Simulation summary

Task: estimate the PET-MAD-S 1.6 (machine-learned potential) result for Cd4SSeTe2 in R3m (+0.5% isotropic strain within the (0001) plane).
Answer: volume 31.1 Å³ per atom

Q: What does HSE06 give for Ba3GaPd3Si2Zn3 in Cm?
A: The volume is 24.2 Å³ per atom.

Q: What does HSE06 give for Ba2FN2 in C2/c (+1% isotropic strain within the (001) plane)?
A: The volume is 20.4 Å³ per atom.

Q: What does LDA give for BeMgTe4Zn2 in P-42m?
A: The volume is 26.9 Å³ per atom.

Task: estimate the PET-OMat-S (machine-learned potential) result for CLYC (Cl6Cs2LiY).
Answer: volume 29.9 Å³ per atom
In experiments on it, the volume is 28.82 Å³/atom (diffraction).

Q: What does PET-OMat-S (machine-learned potential) give for AsCa2MgP in Cmc21?
A: The volume is 24.8 Å³ per atom.

Q: What does HSE06 give for In2LuSc in P4/mmm?
A: The volume is 23.8 Å³ per atom.

Q: What does WC give for CaGeSe2 in R-3m?
A: The volume is 23.8 Å³ per atom.